Calculated properties

Q: What does r²SCAN+rVV10 give for Br1 Cl4 Rb2 Sb1 (Cm)?
A: The formation energy is -1.6 eV atom⁻¹.

Task: estimate the PBE result for PbFCl-type EuOCl (P4/nmm).
Answer: mean atomic volume 18 Å^3/atom
Experiment gives it a volume of 17.54 Å³/atom (diffraction).

Q: What does r2SCAN give for Fe1 K3 S3 (C2/m)?
A: The magnetization M is 0.0 μ_B/atom.

Task: estimate the r2SCAN result for As1 Au1 Cs1 Rh1 (P4/nmm).
Answer: mean atomic volume 27 Å^3/atom

Task: estimate the r2SCAN result for TiFeBeSi (F-43m).
Answer: magnetization M 0.0 μ_B/atom

Task: estimate the r2SCAN result for Ga1 Si1 Y3 (Pmc21).
Answer: mean atomic volume 25 Å^3/atom

Task: estimate the r²SCAN+rVV10 result for Ni1 O3 Rb2 (Cmcm).
Answer: formation energy -1.2 eV atom⁻¹

Q: What does r2SCAN give for F4 I1 K1 O1 (Pm)?
A: The formation energy is -1.9 eV atom⁻¹.

Q: What does HSE06 give for Li4TiO4 (P-43m)?
A: The formation energy is -2.4 eV atom⁻¹.

Task: estimate the r²SCAN+rVV10 result for Br3 F3 K2 Pd1 (P3m1).
Answer: mean atomic volume 24 Å^3/atom

Q: What does r2SCAN give for Li2MgO2 (P-3m1)?
A: The rigidity modulus is 92.3 GPa and the tensile modulus is 219 GPa.

Task: estimate the r2SCAN result for Ca3 Ge4 Rh4 (I-43m).
Answer: magnetization M 0.0 μ_B/atom

Task: estimate the Boltzmann equation in PET-MAD, on a structure that the potential relaxed and DFT didn't result for B2 O3 (C2) (temperature: 300).
Answer: directionally averaged lattice contribution to the thermal conductivity at room temperature (MLFF + BTE) 3.62 W/(m K), MLIP-BTE lattice thermal conductivity κ_L in the best-conducting direction at room temperature 6.01 W/(m K), MLIP-BTE phonon thermal conductivity at room temperature, minimised over all directions 1.45 W/(m K), lattice thermal conductivity anisotropy ratio κ_max/κ_min at room temperature (BTE, machine-learned potential) 4.14, orientation-averaged phonon thermal conductivity at room temperature excluding phonon-isotope scattering (BTE with MLIP force constants) 3.81 W/(m K) and mean relative phonon linewidth at room temperature (BTE, machine-learning potential) 7.3 %
Experimentally, B2 O3 (amorphous) has a thermal conductivity of 0.58 W/(m K) (300 K).

Q: What does r²SCAN linear response give for Fe2 Se3 (C2/m)?
A: The paramagnetic Curie temperature θ_p from linear-response theory is -3007 K.

Q: What does HSE06+D3 give for Ag1 Hg1 I1 (F-43m)?
A: The theoretical E_g is 0.4 eV.

Q: What does r²SCAN+rVV10 give for As2 Bi4 Te3 (P-3m1)?
A: The mean atomic volume is 31 Å^3/atom.

Task: estimate the r2SCAN result for Cs3 Ni1 O3 (Amm2).
Answer: theoretical smallest direct gap 0.83 eV

Q: What does PBE give for Ba1 Os2 P2 (I4/mmm)?
A: The formation energy is -0.7 eV atom⁻¹.

Task: estimate the r²SCAN+rVV10 result for Br1 Cl4 Cs1 Sr2 (I4/mcm).
Answer: magnetization M 0.0 μ_B/atom

Task: estimate the G0W0 from r²SCAN result for Ba1 La2 S4 (Cmcm) (start: r²SCAN).
Answer: minimum direct G0W0 band gap (r2SCAN starting point) 3.04 eV and difference between the direct and fundamental band gaps (G0W0 from r2SCAN) 0.13 eV

Q: What does r²SCAN+rVV10 give for Sr2I3 (P63mc)?
A: The formation energy is -1.7 eV atom⁻¹.

Q: What does r²SCAN+U give for FeTcF7 (Cm)?
A: The magnetization M is 0.2 μ_B/atom.

Q: What does r2SCAN give for 4H-BaRuO3?
A: The theoretical density is 6.97 g/cm^3, the signed distance to the hull of all other phases (positive above) is -29 meV/atom, the cohesive energy per atom is 5.42 eV atom⁻¹ and the density of states at the Fermi energy is 0.33 per eV per atom.

Q: What does PBE give for Mg1 O4 Sc2 (R3m)?
A: The formation energy is -3.2 eV atom⁻¹.